Compound  Symmetry  System  Theory  Remark  Result  measured
B2 nickel monoaluminide  Pm3̄m  -  DFT-PBEsol  -  transverse acoustic velocity vT in polycrystalline form 3.613 km s⁻¹; θD from the mean sound velocity 528.8 K  -
cubic WRuSi  F4̄3m  -  PET-OMAD-S (machine-learned potential)  -  bulk modulus K 235 GPa  -
aluminum arsenide (AlAs)  -  -  PET-MAD-S 1.6+D3(BJ) (machine-learned potential)  -  cell volume per atom 22.6 A^3/atom  volume 22.67 Å³/atom (diffraction)
α-quartz SiO2  P3121  -  PET-OMat-S+D3(BJ) (machine-learned potential)  -  Tr(κL)/3 at 300 K 8.137 W m-1 K-1; κL (⊥ c, 300 K) 6.000 W m-1 K-1; phonon thermal conductivity along the c-axis at 300 K 12.41 W m-1 K-1; κl,avg (300 K, no isotope scattering) 8.158 W m-1 K-1  thermal conductivity 8.8 W/(m K) (quartz, 283 K), thermal conductivity 6.69 W/(m K) (quartz, single crystal, in the basal plane, approximate value), thermal conductivity 10.4 W/(m K) (single crystal, along c, 300 K, TPRC recommended value from compiled measurements)
cubic Li₈SO₃  Pm3̄m  -  DFT-PBEsol  doubtful: the cell and its end members may not have kept one structure  E_mix (ref. Li₂O and Li₂S, both Fm3̄m) 110.6 meV atom⁻¹  -
rock-salt CsCl  Fm-3m  -  HSE06@PBE  -  computed VBM–CBM gap 6.27 eV  CsCl (Pm-3m): band gap 8.4 eV (approximate, exciton absorption not clearly separated, optical absorption)
cubic Li₈TeO₃  Pm3̄m  -  DFT-PBEsol  -  average high-frequency dielectric constant 3.863; orientationally averaged refractive index in the long-wavelength limit 1.965; birefringence Δn (ne − no) 0.000  -
antiperovskite Sc₃InC  -  -  PBEsol+SOC  -  formation energy -0.73 eV/atom  -
trigonal WAlC₂  P3m1  -  optB88-vdW  -  electronic density of states near the Fermi level (within about 0.2 eV) 0.450 states/eV per atom; average Fermi velocity 3.064 10⁵ m/s  -
cubic HfPtSi  F4̄3m  under biaxial strain of +1.2% in the (001) plane  GLLB-SC  -  hole conductivity effective mass (directional harmonic mean) 0.399 m_e  -
cubic Ca₄Se₃O  Pm3̄m  -  DFT-PBEsol  -  formation energy -2.04 eV/atom  -
trigonal Zn₂SSe  P3m1  +1.6% biaxial strain in (0001), no Poisson relaxation  DFT-PBEsol  without LO-TO splitting  highest phonon wavenumber at q = 0 (without LO–TO splitting) 293 cm⁻¹  -